Calculated properties

[revTPSS] tantalum niobium nitride (Ta2NbN3) in Cm: D(E) averaged from about 0.2 eV below to about 0.2 eV above EF = 0.044 states/eV per atom
[PBEsol] NiCu4 in R-3m, +1.2% uniaxial strain along [0001]: D(E) averaged from about 0.2 eV below to about 0.2 eV above EF = 0.473 states/eV per atom, E_strain = 1.008 meV per atom
[AM05] zirconium tantalum carbide (Zr3TaC4) in Pm-3m: D(E) averaged from about 0.2 eV below to about 0.2 eV above EF = 0.213 states/eV per atom
[WC] Co5Cu intermetallic in P-3m1, (0001)-plane biaxial strain: +1.6%: D(E) averaged from about 0.2 eV below to about 0.2 eV above EF = 1.086 states/eV per atom, spin polarisation near the Fermi level = -69.61 %, maximum local spin moment = 1.718 Bohr magnetons
[optB88-vdW] Cu2MnSn intermetallic in Cmcm: D(E) averaged from about 0.2 eV below to about 0.2 eV above EF = 0.520 states/eV per atom, spin polarisation near the Fermi level = -25.68 %, maximum local spin moment = 3.365 Bohr magnetons; vs observed: Cu2MnSn (Heusler, Fm-3m): ordered moment = 4.1 μB (for Mn)
[LDA] In2GaNAs2 in P3m1: D(E) averaged from about 0.2 eV below to about 0.2 eV above EF = 0.176 states/eV per atom
[PW91] RuRhAl2 in P4/mmm, -1% uniaxial strain along [110]: D(E) averaged from about 0.2 eV below to about 0.2 eV above EF = 0.425 states/eV per atom, avg. Fermi velocity vF = 5.287 10⁵ m/s
[PBE] WCo2 intermetallic in P-3m1, fixed FeCo2 cell: D(E) averaged from about 0.2 eV below to about 0.2 eV above EF = 1.084 states/eV per atom, avg. Fermi velocity vF = 3.366 10⁵ m/s
[r²SCAN+rVV10] ScNbCS in R3m: D(E) averaged from about 0.2 eV below to about 0.2 eV above EF = 0.275 states/eV per atom, avg. Fermi velocity vF = 3.241 10⁵ m/s
[PBEsol] SrFeCO2 in P4/mmm, -0.75% uniaxial strain parallel to [001]: D(E) averaged from about 0.2 eV below to about 0.2 eV above EF = 0.339 states/eV per atom, spin polarisation near the Fermi level = -2.72 %, maximum local spin moment = 2.029 Bohr magnetons
[PBEsol] hafnium tungsten titanium carbide (Hf2WTi2C5) in R3m, +2.25% uniaxial strain parallel to [1-100]: D(E) averaged from about 0.2 eV below to about 0.2 eV above EF = 0.247 states/eV per atom, E_strain = 7.908 meV per atom, uniaxial normal stress (compression negative) = 10.39 GPa
[PBE+SOC] PtTa4C4Sn in P3m1: D(E) averaged from about 0.2 eV below to about 0.2 eV above EF = 0.567 states/eV per atom
[RPBE] AuCuSn2 intermetallic in Pmma: D(E) averaged from about 0.2 eV below to about 0.2 eV above EF = 0.372 states/eV per atom
[PBEsol] Sr2SbTaO6 in P4/mmm: D(E) averaged from about 0.2 eV below to about 0.2 eV above EF = 0.109 states/eV per atom
[r2SCAN] RhNi3CuAl5 intermetallic in P4mm: D(E) averaged from about 0.2 eV below to about 0.2 eV above EF = 0.343 states/eV per atom
[r2SCAN] TaTiRe2 intermetallic in P2/m, (001)-plane biaxial strain: -0.5%: D(E) averaged from about 0.2 eV below to about 0.2 eV above EF = 0.473 states/eV per atom
[PBE] hafnium zirconium nitride (HfZrN2) in P4/mmm: D(E) averaged from about 0.2 eV below to about 0.2 eV above EF = 0.308 states/eV per atom, avg. Fermi velocity vF = 10.09 10⁵ m/s
[LDA] Fe in Fm-3m (remark: doubtful): D(E) averaged from about 0.2 eV below to about 0.2 eV above EF = 1.564 states/eV per atom, avg. Fermi velocity vF = 3.860 10⁵ m/s, Hill shear modulus = 205.8 GPa, VRH Young's modulus = 515.4 GPa, elastic tensor component C11 = 517.2 GPa, elastic tensor component C12 = 261.1 GPa; vs observed: Fe (α, bcc, Im-3m): shear modulus = 84 GPa, Young's modulus = 207 GPa (298 K)
[rev-vdW-DF2] InAu2Sb3 in P3m1: D(E) averaged from about 0.2 eV below to about 0.2 eV above EF = 0.548 states/eV per atom
[PBE+SOC] AgBSi in P63/mmc: D(E) averaged from about 0.2 eV below to about 0.2 eV above EF = 0.146 states/eV per atom
[PBE] copper gallium chromium selenide (CuGaCr2Se6) in R3, +0.5% uniaxial strain parallel to [0001]: D(E) averaged from about 0.2 eV below to about 0.2 eV above EF = 0.342 states/eV per atom, spin polarisation near the Fermi level = 53.36 %, maximum local spin moment = 2.758 Bohr magnetons
[PBEsol] 2H-BaCoO3 in P63/mmc, +1% biaxial strain in the (0001) plane: D(E) averaged from about 0.2 eV below to about 0.2 eV above EF = 0.467 states/eV per atom, spin polarisation near the Fermi level = -96.09 %, maximum local spin moment = 0.793 Bohr magnetons, E_strain = 1.527 meV per atom, direction-averaged in-plane stress σip (positive for tension) = 2.171 GPa; vs observed: BaCoO3 (P63/mmc): ordered moment = 0.53 μB (for Co, by neutron diffraction, on a powder)
[LDA] Nb2WMoS6Se2, sheet, in-plane strain: +1.5%, biaxial: D(E) averaged from about 0.2 eV below to about 0.2 eV above EF = 0.501 states/eV per atom
[rVV10] GeMo3C3Sn in P3m1: D(E) averaged from about 0.2 eV below to about 0.2 eV above EF = 0.454 states/eV per atom